Simulation summary

ThOSe in P4/nmm
functional: r2SCAN+rVV10
volume per atom: 19.0 Å³/atom
observed: volume = 18.88 Å³/atom (100 K, diffraction)

ZrAl4C4 in P-3m1
functional: r2SCAN
volume per atom: 11.8 Å³/atom